Computed values

Q: What does GW (G0W0 from HSE06) give for TiCu2BaS4 in I222 (at p = 1.5 GPa)?
A: The calculated minimum vertical band gap is 1.808 eV.

Task: estimate the HSE06 result for ZnNaCsS2 in C2/c ([100] axis strained uniaxially by -3%).
Answer: cell volume per atom 26.5 Å3/atom

Q: What does TM give for Ni2PdPtFe6 in P4mm?
A: The density of electronic states g(E) within roughly 0.2 eV on either side of the Fermi level is 0.663 states/eV per atom, the spin polarization ratio near the Fermi energy is -49.17 % and the maximum atom-resolved spin moment is 2.858 Bohr magnetons.

Q: What does HSE06 give for In2Si2O7 in C2/m (+1.6% uniaxial strain along [001])?
A: The calculated minimum vertical band gap is 4.800 eV, the total energy per atom referenced to zero strain is 1.416 meV/atom and the uniaxial stress (tension positive) is 2.546 GPa.

Task: estimate the PET-OMat-S (machine-learned potential) result for BiPd2SbAs2 in P2_1.
Answer: shear modulus (VRH average) 25.83 GPa, Hill-averaged Young's modulus 70.73 GPa, Voigt-Reuss-Hill Poisson ratio ν_VRH 0.369, polycrystalline longitudinal sound velocity 3.759 km s⁻¹, polycrystalline transverse sound velocity 1.711 km s⁻¹ and Debye temperature (elastic) 205.7 K

Task: estimate the PET-OMAD-S (machine-learned potential) result for β′-molybdenum trioxide (at p = 1.5 GPa).
Answer: cell volume per atom 12.9 Å3/atom
Experiment gives MoO3 (P21/c) at ambient pressure a volume of 13.18 Å³/atom (diffraction).

Q: What does r2SCAN give for BeMg3SeTe3 in Amm2?
A: The calculated VBM–CBM gap is 2.64 eV.

Q: What does r2SCAN give for CoZr3Hf3Sb2 in P-62m?
A: The unit cell dimension a is 7.738 Å, the lattice constant c is 3.617 Å, the density is 9.842 g/cc and the average nearest-neighbor distance is 2.795 Å.

Task: estimate the AM05 result for Cd3HgS4 in Amm2 (+1.5% biaxial strain in the (010) plane).
Answer: electron effective mass 0.09 m₀

Q: What does SCAN give for Ga2Mg2O5 in P6_3/mmc (remark: doubtful)?
A: The direction-averaged hole mass m_h (harmonic mean) is 3.068 m₀.

Task: estimate the MACE-MPA-0 (machine-learned potential) result for LuLaH2O2S2 in Pm.
Answer: bulk modulus 64 GPa

Task: estimate the HSE06 result for delafossite CuLaO2 in R-3m (+0.8% (10-10) biaxial strain).
Answer: calculated minimum vertical band gap 3.988 eV, total energy per atom referenced to zero strain 1.399 meV/atom and mean biaxial stress (tension positive) 1.544 GPa